We ran DFT (PBEsol) on TiNiSi2 (P4/mmm, tetragonal) and found that its density of states within about 0.4 eV of the Fermi energy is 0.507 states/eV per atom, its shear modulus (VRH average) is 53.39 GPa, its E_Hill is 145.1 GPa, its elastic stiffness coefficient c11 is 215.5 GPa, its elastic stiffness coefficient c12 is 174.8 GPa and its elastic stiffness coefficient c13 is 118.3 GPa.

In experiments on SrRuO3 (Pnma), the ordered moment is 1.4 μB (for Ru, neutron powder diffraction). When SRO (Imma, orthorhombic) is calculated with DFT (PBE), the density of states within about 0.4 eV of the Fermi energy is 0.474 states/eV per atom, the near-EF spin polarization is -35.35 % and the maximum spin magnetic moment on a single atom is 1.360 Bohr magnetons.

We ran DFT (r2SCAN) on HfZrTi2N4 (Pmmm, orthorhombic) and found that its density of states within about 0.4 eV of the Fermi energy is 0.388 states/eV per atom.

When Zr6CN5 (P2/m, monoclinic) is calculated with DFT (PBEsol), the density of states within about 0.4 eV of the Fermi energy is 0.280 states/eV per atom.